DFT results

According to PBE, a (010) film of TiGeSi (about 9 Å thick (on the ordered crystal's own axes)) has a density of states N(E) averaged over approximately E_F ± 0.2 eV of 0.859 states/eV per atom. At the PBEsol level, a neutral palladium vacancy in vacancy-ordered double perovskite PdCs2I6 (supercell of 36 atoms) (remark: doubtful) shows a total magnetic moment per cell of 0.179 Bohr magnetons and a maximum atom-resolved spin moment of 0.009 Bohr magnetons. According to rev-vdW-DF2, MnSSe (#10) has a mean interlayer d-spacing of 5.635 Å. At the PBE level, a substitutional phosphorus dopant (site 1 of 3) in open-framework Si (Si24) (1-in-36 replacement) (remark: doubtful) shows a calculated maximum gap around the Fermi energy of 0.286 eV. Measurements on undoped Si (Cmcm) find a band gap of 1.29 eV (powder, optical absorption edge). At the PW91 level, the (1 0 0) surface of TiZr4C5 (#12) (slab thickness = 19.0 Å) shows a density of states N(E) averaged over approximately E_F ± 0.2 eV of 0.294 states/eV per atom. At the MACE-MPA-0 (machine-learned potential) level, a zirconium-on-niobium substitution in A15 GaNb3 (1-in-24 replacement) shows a ΔE_sub of -0.09 eV. At the r2SCAN level, a slab model of the (0001) surface of AgAu2 (thickness ≈ 14 Å, indexed as {111} in the underlying cubic cell) shows a workfunction of 4.92 eV. According to HSEsol, the (1 0 0) surface of CuAgO (#95) (slab thickness = 13.2 Å) has an electron affinity χ of 5.52 eV.